DFT results

In experiments on NiCl2 (R-3m), the ordered moment is 2.11 μB (for Ni). We ran r2SCAN+rVV10 on NiCl2 in P63mc and found that its largest spin moment on one atom is 1.594 μB.

We ran hybrid DFT (HSE06) on a neutral Y-on-Ga antisite in YRuGa in P-6m2 (36-atom cell, from the pure elements) (remark: doubtful: it includes the strain energy of another functional's geometry) and found that its defect formation energy is 1.34 eV.